Calculated properties

crystal; space group; system; functional; remark; result; observed
KBaHgSb; No. 216; -; PET-OMat-S (machine-learned potential); -; bulk modulus 21 GPa; -
ZrTa2C3; C2/c; (010) surface, 9.6 Å film; PBEsol; -; E_vac − E_F 3.4 eV; -
Cd₅S₃Te₂; No. 160; -; HSE06; -; theoretical E_g^dir 0.693 eV; -
Hf₂ZrTaS₈; No. 10; Nb at the Hf position (site 1 of 2), sublattice concentration 1/4; PET-OMAD-S (machine-learned potential); doubtful: it includes the strain energy of another functional's geometry; substitution energy E_sub 1.9 eV; -
La6IrCo; R-3; Ru substituting for Co, 1 in 4; HSE06; -; substitution energy E_sub -1.4 eV; -
LaY₄Se₅; No. 166; -; HSE06; -; density of states within about 0.2 eV of the Fermi energy 0.455 states/eV per atom; -
Ti₄SiN₂; No. 63; -; r²SCAN; -; "a-axis lattice constant 3.149 angstrom; unit-cell parameter b 10.13 angstrom; c lattice constant 10.61 angstrom; density ρ 4.861 g/cm^3; nearest-neighbor distance averaged over all atoms 2.137 angstrom; mean interatomic distance between nitrogen and its 6 nearest neighbouring atoms 2.113 angstrom"; -
SrCd2As2; P-3m1; Li substituting for Cd, 1 in 12; r²SCAN; doubtful; substitution energy E_sub -0.4 eV; -
CdP₂ (cadmium diphosphide); No. 33; Te at the P position (site 2 of 2), sublattice concentration 1/16; r²SCAN; -; "theoretical widest DOS gap near the Fermi level E_F 1.011 eV; theoretical energy separation between the highest filled and lowest empty states 0.000 eV"; undoped CdP2 (P43212): band gap 2.06 eV (single crystal, 300 K)
LaNiIn; No. 189; -; HISS; -; density of states within about 0.2 eV of the Fermi energy 0.668 states/eV per atom; -
AgCu₇; No. 69; -; r2SCAN+SOC; -; density of states within about 0.4 eV of the Fermi energy 0.287 states/eV per atom; -
Y2PtTe; R3m; (11-20) surface, 12.4 Å film; PBEsol; -; E_vac − E_F 3.4 eV; -
Mg₂Pb₂SnS₅(112̄0) slab; No. 166; slab thickness = 3.9 Å; MACE-MPA-0 (machine-learned potential); -; surface energy 0.1 J m-2; -
MnCo₃; No. 166; -; r²SCAN; doubtful: the result may owe much to the strain of another method's geometry; magnetic moment 2.1 μ_B/atom; Co0.75Mn0.25 (alloy, Fm-3m): saturation moment per atom 0.5 μB (magnetisation)
GdAlO3 perovskite; Pnma; (100) surface, 10.6 Å film; PBEsol; -; magnetic moment 1.4 μ_B/atom; -
IrRh; Pmmn; (110) surface, 6.6 Å film; r²SCAN; -; "nearest-neighbor distance averaged over all atoms 2.641 angstrom; distance between the top and bottom atomic planes of the slab 4.339 angstrom; minimum distance between any two atoms 2.630 angstrom"; -